MgCu2SiS4 (I-42m, tetragonal), biaxial ε_∥ = +0.75%, (001) plane by DFT (PBEsol) => calculated direct band gap 1.613 eV [observed: unstrained MgCu2SiS4 (Pmn21): optical gap = 3.2 eV (at an unstated temperature, by diffuse reflectance)]
LaAgCdP2 (P3m1) by RPA@r²SCAN => formation energy from the elements -0.75 eV/atom